Q: What does GGA-PBEsol give for BaSn₂Te₄Tl₂ [C2/m, no. 12] (uniaxial strain ∥ [010]: +3%) (remark: without LO-TO splitting)?
A: The top zone-centre optical mode is 144 1/cm.

Task: estimate the GGA-PBEsol result for AuBa₂Pt [Amm2, no. 38] (pressurized to 6 GPa) (remark: without LO-TO splitting).
Answer: top zone-centre optical mode 129 1/cm

Task: estimate the GGA-PBEsol result for CoSi [Pnma, no. 62] (uniaxial strain ∥ [010]: +1%) (remark: without LO-TO splitting).
Answer: top zone-centre optical mode 463 1/cm
Experiment gives unstrained CoSi (B20 cubic, P213) a highest zone-centre phonon of 423.4 cm⁻¹ (single crystal, 40 K, inelastic neutron scattering).

Q: What does rev-vdW-DF2 give for bcc F₆S [Im-3m, no. 229] (remark: without LO-TO splitting)?
A: The top zone-centre optical mode is 833 1/cm.

Task: estimate the r²SCAN result for AgCuGaSc [F-43m, no. 216] (remark: without LO-TO splitting).
Answer: top zone-centre optical mode 235 1/cm

Task: estimate the MACE-MPA-0 (machine-learned potential) result for Cd2HgZnS4 [P3m1] (remark: without LO-TO splitting).
Answer: top zone-centre optical mode 295 1/cm

Task: estimate the GGA-PBEsol result for AlLiMoOs [F-43m, no. 216] (remark: without LO-TO splitting).
Answer: top zone-centre optical mode 476 1/cm

Task: estimate the rVV10 result for In₄SSe₅ [Cm, no. 8] (remark: without LO-TO splitting).
Answer: top zone-centre optical mode 262 1/cm

Q: What does GGA-PBEsol give for Ba₂CuSi [R3m, no. 160] (remark: without LO-TO splitting)?
A: The top zone-centre optical mode is 237 1/cm.

Q: What does vdW-DF3-opt2 give for CrB-type YSi [Cmcm] (remark: without LO-TO splitting)?
A: The top zone-centre optical mode is 337 1/cm.

Q: What does PET-OMat-S (machine-learned potential) give for HfTi2Ga3 [P-3m1] (remark: without LO-TO splitting)?
A: The top zone-centre optical mode is 229 1/cm.

Q: What does HSE give for CaLa₂NPt [P4/mmm, no. 123] (remark: without LO-TO splitting)?
A: The top zone-centre optical mode is 438 1/cm.

Task: estimate the GGA-PBEsol result for AlMnRu [P4/nmm, no. 129] (remark: without LO-TO splitting).
Answer: top zone-centre optical mode 378 1/cm

Task: estimate the GGA-PBEsol result for CdSe₄Zn₃ [R3m, no. 160] (remark: without LO-TO splitting).
Answer: top zone-centre optical mode 234 1/cm

Q: What does r²SCAN give for NbNi2Sn [Fm-3m] (remark: without LO-TO splitting)?
A: The top zone-centre optical mode is 188 1/cm.

Q: What does N12 give for BeOsSi [I4mm, no. 107] (remark: without LO-TO splitting)?
A: The top zone-centre optical mode is 592 1/cm.

Task: estimate the PET-OMat-S (machine-learned potential) result for BaAg4As2 [R-3m] (remark: without LO-TO splitting).
Answer: top zone-centre optical mode 156 1/cm

Q: What does r²SCAN give for MnTa₂ [I4/mmm, no. 139] (remark: without LO-TO splitting)?
A: The top zone-centre optical mode is 267 1/cm.

Task: estimate the CHGNet 0.3.0 (machine-learned potential) result for Cu2In [Cmcm] (remark: without LO-TO splitting).
Answer: top zone-centre optical mode 195 1/cm

Q: What does DFT-LDA give for AlGaPd [F-43m, no. 216] (remark: without LO-TO splitting)?
A: The top zone-centre optical mode is 260 1/cm.

Q: What does MACE-MPA-0 (machine-learned potential) give for Cd₃Se₄Sn [I-42m, no. 121] (uniaxial strain ∥ [100]: -1%) (remark: without LO-TO splitting)?
A: The top zone-centre optical mode is 152 1/cm.

Task: estimate the SevenNet-0 (machine-learned potential) result for InNi₅ [P-62m, no. 189] (remark: without LO-TO splitting).
Answer: top zone-centre optical mode 275 1/cm

Q: What does GGA-PBEsol give for AlIn3N2PAs [P1] (-3% uniaxial strain along [001]) (remark: without LO-TO splitting)?
A: The top zone-centre optical mode is 665 1/cm.

Task: estimate the GGA-PBEsol result for NaO₆Pb₂Sc [R3, no. 146] ((10-10)-plane biaxial strain: +1%) (remark: without LO-TO splitting).
Answer: top zone-centre optical mode 557 1/cm